With HSE06, we obtain for GaPt4Si (space group No. 123) a calculated band gap Eg of 0.0 eV.
Calculations on PtZnZr (space group No. 189) with r2SCAN (remark: without LO-TO splitting) yield a highest Γ-point phonon frequency of 214 cm-1.
Calculations on AlCuIrMg (space group No. 216) with r2SCAN yield a DOS within ~0.2 eV of EF of 0.326 states/eV per atom, an average Fermi velocity of 8.716 10⁵ m/s, a Drude plasma energy ħω_p averaged over directions of 7.165 eV and a ρ0λ averaged over transport directions of 9.274 10⁻¹⁶ Ω m².
Calculations on Ge2PdTa (space group No. 129) with PBEsol yield a cell volume per atom of 16 Å³/atom.
With HSE06, we obtain for Al3InAsBi3 (space group Pmm2) a ΔEf of -0.1 eV/atom.
Calculations on Ge2Sn4Se5Te (space group P3m1) (-1% biaxial strain in the (11-20) plane) with SevenNet-l3i5 (machine-learned potential) yield a cell volume per atom of 27 Å³/atom.
Calculations on AlGeSrZn2 (space group No. 107) with LAK yield a cell volume per atom of 21 Å³/atom.
Calculations on Sc2Te3 (scandium sesquitelluride) (space group No. 167) with r2SCAN yield a bulk modulus B0 of 52 GPa.
With r2SCAN+D3(BJ), we obtain for Al4GaP5 (space group No. 82) (remark: doubtful: it includes the strain energy of another functional's geometry) a ΔEf of -0.7 eV/atom.
With r2SCAN, we obtain for AgSe4Sr2Y (space group No. 10) an average electron effective mass of 0.46 m_e.
Calculations on AgBS2 (space group No. 122) (-1% biaxial strain in the (001) plane) with r2SCAN yield a strain perpendicular to the (001) plane of 1.491 %.
Calculations on AlInO6TiZn (space group No. 146) with MACE-MPA-0 (machine-learned potential) yield a bulk modulus B0 of 133 GPa.
Calculations on AlPtV6 (space group No. 200) with r2SCAN+SOC yield a cell volume per atom of 14 Å³/atom.
With HSE06, we obtain for CMgSc2Sn (space group No. 123) a cell volume per atom of 18 Å³/atom.
Calculations on AlTaV (space group No. 74) with HSE06 yield a DOS within ~0.4 eV of EF of 0.559 states/eV per atom and a highest zone-center phonon frequency of the computed cell of 540.9 cm-1.
Experiment gives unstrained Nb3Ir (Pm-3n) a volume of 16.89 Å³/atom (diffraction). With LDA, we obtain for Nb3Ir (space group Pm-3n) (+1% biaxial strain in the (001) plane) a cell volume per atom of 17 Å³/atom.